According to GGA-PBEsol, SrAl2ZrO6 (space group P4/mmm, #123) has a density of 5.499 g/cm³, a mean distance to the nearest neighbour of 1.975 Å, a lattice constant a of 3.672 Å, a lattice constant c of 7.364 Å and a mean distance from the Sr site to its 12 nearest neighbours of 2.712 Å.
At the GGA-PBE level, LiGaAsCl (space group I212121, #24) shows a density of 3.289 g/cm³, a mean distance to the nearest neighbour of 2.411 Å, a lattice constant a of 5.952 Å, a lattice constant b of 5.992 Å and a lattice constant c of 10.59 Å.
According to r²SCAN, Al4PAsSb2 (space group Cm, #8) has a volume of 25.4 Å³/atom.
According to rSCAN, NaCl-type BaO has a shear modulus (Hill average) of 37.55 GPa, a Young's modulus (Hill average) of 96.84 GPa, an elastic constant C11 of 133.3 GPa, an elastic constant C12 of 48.45 GPa and an elastic constant C44 of 34.60 GPa. In experiments on BaO (Fm-3m), the shear modulus is 36.7 GPa (rock salt, 280 K, adiabatic, Hill average of single-crystal constants, ultrasonic pulse), the C11 is 121 GPa (rocksalt), the C12 is 48.1 GPa (single crystal, 293 K, ultrasonic) and the C44 is 35.5 GPa (single crystal, 293 K, ultrasonic).
According to HSE06@PBE, wurtzite GaP (space group P63mc, #186) has a theoretical smallest direct gap of 2.032 eV. When GaP (P63mc) is measured, the band gap is 2.19 eV (nanostructure, film, 10 K, photoluminescence excitation).
At the TASK level, cubic K2ReBr6 ((001) plane strained biaxially by +2.4%) (remark: not the ground state) shows a largest spin moment on one atom of 2.547 μB.
According to GGA-PBE, alpha-Sn has a Poisson's ratio (Hill average) of 0.259, a Vickers hardness (empirical estimate) of 3.101 GPa, a longitudinal speed of sound in a polycrystal of 3.435 km/s, a transverse speed of sound in a polycrystal of 1.958 km/s and an elastic Debye temperature of 194.8 K. When Sn (Fd-3m) is measured, the Debye temperature is 210 K (gray). When Sn (I41/amd) is measured, the Vickers hardness is 0.05 GPa, the longitudinal speed of sound is 3.43 km/s and the transverse speed of sound is 1.67 km/s (298 K). When Sn (beta (white tin), I41/amd) is measured, the Poisson's ratio is 0.33.
At the r²SCAN level, Cd2GeSiO6 (space group R3, #146) (+1.6% uniaxial deformation along [0001]) shows a theoretical band gap of 2.60 eV.
According to MS2, TaNbAsBi (space group Imm2, #44) has a density of states within about 0.2 eV of the Fermi level of 0.286 states/eV per atom and a mean Fermi velocity of 3.955 10⁵ m/s.
At the RPBE level, fluorite-type PtAl2 (space group Fm-3m) shows a lowest optical phonon at the zone centre (negative if imaginary) of 224.9 cm⁻¹.
At the GGA-PBEsol level, Ga3SbN4 (space group P3m1, #156) (in the unit cell of Ga3AlN4) shows a density of states at the Fermi level of 0.215 states/eV per atom.
At the r2SCAN+rVV10 level, Ca3Ga8 (space group Immm, #71) shows a theoretical band gap of 0.00 eV.
According to CHGNet 0.3.0 (machine-learned potential), ZrTiCo2Si4 (space group Pm, #6) has a volume of 13.6 Å³/atom.
According to HSE06@PBE, Ba2PbSnF8 (space group P4mm) has a theoretical band gap of 4.28 eV.
According to GW (G0W0@LDA), beta-SiC (+1.2% uniaxial deformation along [001]) has a theoretical band gap of 2.19 eV. In the lab, unstrained SiC (F-43m) shows a band gap of 2.3 eV.
According to GGA-PBE, CrMn4GeC (space group Cmc21, #36) has a lattice constant a of 10.26 Å, a lattice constant b of 7.995 Å and a lattice constant c of 7.638 Å.